Simulation summary

| formula | space group | experiment | functional | result |
|---|---|---|---|---|
| Ca(OH)₂ (hydrated lime) | P-3m1, #164 | quadrupole coupling 2.56 MHz (for Ca, for ⁴³Ca, by solid-state nuclear magnetic resonance, on a powder) | r²SCAN+rVV10 | EFG tensor eigenvalue Vzz for Ca 2.30 ×10²¹ V/m²; asymmetry parameter of the electric field gradient at Ca 0.00; size of the Ca NMR quadrupolar coupling CQ 2.27 MHz; highest nuclear quadrupole resonance frequency of calcium 0.487 MHz; EFG tensor eigenvalue Vzz for O 12.8 ×10²¹ V/m²; asymmetry parameter of the electric field gradient at O 0.00 |
| HfTiFeRu | P4mm, #99 | - | r2SCAN | formation enthalpy -0.48 eV per atom |